We ran PBE on beta-yttrium disilicate (+1% uniaxial strain along [001]) and found that its calculated band gap is 4.91 eV. When zinc metagermanate ilmenite is calculated with HSE06@PBE, the calculated band gap is 4.28 eV. When ScTaAl₂ (space group Pmn2₁) (+2% biaxial strain in the (001) plane, other dimensions held) is calculated with PBEsol, the calculated band gap is 0.00 eV. We ran PBEsol on MnPd₂Ge (space group Fm3̄m) (on the lattice of MnCo2Ge) and found that its calculated band gap is 0.00 eV. We ran HSE06 on TiSn₃S₇Te (space group R3m) and found that its calculated band gap is 0.53 eV. When CuSbPCl (space group P3m1) (-2.25% biaxial strain in the (0001) plane) is calculated with GW (G0W0 from PBE), the calculated band gap is 0.53 eV. When Ti₂PtNiGe₂ (space group P4̄m2) is calculated with GW (G0W0 from PBE), the calculated band gap is 0.63 eV. When ScAl₃C₃ (space group P6₃/mmc) is calculated with MS2, the calculated band gap is 0.26 eV. When HfZrS₂Se₂ (space group C2) (C2 order with 50% unlike pairs) is calculated with PBEsol, the calculated band gap is 1.58 eV. We ran HSE06@PBE on Sn₂SSe₃ (space group P3̄m1) (+0.5% biaxial strain in the (0001) plane) and found that its calculated band gap is 1.32 eV. When Ti2Pt3Se10 (space group P-3m1) (+2.4% biaxial strain in the (0001) plane, other dimensions held) is calculated with PBE+D3(BJ), the calculated band gap is 0.00 eV. We ran LDA on MnP-type PdSn and found that its calculated band gap is 0.00 eV. Experiment gives it a band gap of 0 eV (B31, a metal, no gap). We ran GW (G0W0 from PBE) on zinc blende tin carbide (at 8 GPa) and found that its calculated band gap is 1.43 eV. When TaNb (space group Cmmm) (on the lattice of TaW) is calculated with PBE, the calculated band gap is 0.00 eV. We ran HSE06@PBE on CdZnTe2 (space group P3m1) and found that its calculated band gap is 1.35 eV. When cubic zirconia is calculated with LDA, the calculated band gap is 3.28 eV. When ZrO2 (Fm-3m) is measured, the band gap is 5.8 eV (cubic fluorite, indirect). We ran HSE06 on NiAlF₅ (space group C2/m) and found that its calculated band gap is 5.96 eV. We ran PBE on PbZrO₃ (lead zirconate) (space group Amm2) (+2.25% shear strain between [001] and [010]) and found that its calculated band gap is 2.62 eV. We ran GFN1-xTB (tight binding) on a freestanding sheet of MoS₂ (molybdenum disulfide) (+3% uniaxial strain along a shortest lattice vector) and found that its calculated band gap is 1.06 eV. We ran WC on Cs₃FeF₆ (space group Fm3̄m) and found that its calculated band gap is 1.53 eV. We ran PBE on HfV₃O₈ (space group Pmm2) and found that its calculated band gap is 0.00 eV. When Cs₂Au₂I₃Cl₃ (space group Fmm2) is calculated with BLYP+D3, the calculated band gap is 0.40 eV. We ran HSE06@PBE on Al₆PAs₃Sb₂ (space group Cm) (at 4 GPa) and found that its calculated band gap is 1.27 eV. We ran LDA on HfZr2O6 (space group P-3m1) and found that its calculated band gap is 3.33 eV. When PbAl₂HfO₆ (space group Imm2) is calculated with HSE06@PBE, the calculated band gap is 4.52 eV. When Ga3AlS6 (space group R3) is calculated with GW (G0W0 from PBE), the calculated band gap is 2.03 eV. We ran PBE on a sheet of GeSb2Te4 (+2% uniaxial strain along a shortest lattice vector) and found that its calculated band gap is 0.20 eV. When monoclinic copper germanium sulfide (space group Cc) (-1% biaxial strain in the (001) plane) is calculated with LDA, the calculated band gap is 0.19 eV. Experimentally, unstrained Cu2GeS3 (Cc) has a band gap of 1.59 eV (exciton photoluminescence). We ran optB86b-vdW on K₂AgSbBr₆ (space group Fm3̄m) (at 4 GPa) and found that its calculated band gap is 0.50 eV. We ran HSE06@PBE on W₃MoS₃Se₅ (space group P3m1) (-3.6% biaxial strain in the (0001) plane) and found that its calculated band gap is 0.93 eV. When Hf₃VS₈ (space group P2/m) (+1% uniaxial strain along [010]) is calculated with PBE+D3(BJ), the calculated band gap is 0.00 eV. We ran LDA on Ga₄Sn₃Ge (space group I4̄2m) and found that its calculated band gap is 0.00 eV.